Calculated properties

| Formula | Space group | Case | Functional | Remark | Result | experiment |
|---|---|---|---|---|---|---|
| HfPtSi | F-43m | - | PET-MAD-S 1.6 (machine-learned potential) | - | volume 18.6 Å³/atom | HfPtSi (Pnma): volume 15.91 Å³/atom (diffraction) |
| Fe6SiO8 | P63mc | - | PBE+U | - | lattice constant a 6.771 Å; lattice constant c 11.48 Å | - |
| La₂O₆ScV | P4/mmm | - | PET-OMat-S (machine-learned potential) | - | lowest optical phonon at the zone centre (negative if imaginary) -135.0 cm⁻¹ | - |
| HfS₄Sn | P-4m2 | - | rSCAN | doubtful | density of states within about 0.2 eV of the Fermi level 0.061 states/eV per atom | - |
| Sc2Sb2Se3Te3 | Cm | - | r2SCAN+rVV10 | doubtful | electron effective mass 1.13 m_e | - |
| Hf₂Se₆Sn | P-3m1 | - | MS2 | doubtful: it includes the strain energy of another functional's geometry | formation energy -1.04 eV/atom | - |
| CCa₂O₆Si | R32 | - | r2SCAN+D3(BJ) | doubtful | hole mass (harmonic mean over directions) 4.746 m_e | - |
| ordered Mg₀.₈Zn₀.₂O | R-3m | - | SevenNet-0 (machine-learned potential) | - | elastic constant C44 70.06 GPa; Poisson's ratio (Hill average) 0.261; longitudinal speed of sound in a polycrystal 7.774 km/s; transverse speed of sound in a polycrystal 4.422 km/s; elastic Debye temperature 684.9 K | - |
| CoFe₂Pd | P3m1 | - | PET-OMat-S (machine-learned potential) | without LO-TO splitting | highest zone-center phonon 248 cm-1 | - |
| Cd2HgS2Se | P3m1 | - | PBE | - | lattice constant a 4.268 Å; lattice constant c 10.45 Å; density 5.727 g/cm³; mean distance to the nearest neighbour 2.590 Å | - |
| CuPt-ordered GaP₀.₅As₀.₅ | R3m | - | GFN1-xTB (tight binding) | - | lowest optical phonon at the zone centre (negative if imaginary) 58.90 cm⁻¹ | - |
| ordered PbS₀.₂₅Se₀.₇₅ | R-3m | +1% uniaxial strain along [11-20] | GFN1-xTB (tight binding) | - | energy relative to the unstrained cell 0.404 meV/atom; uniaxial stress, positive in tension 0.543 GPa | - |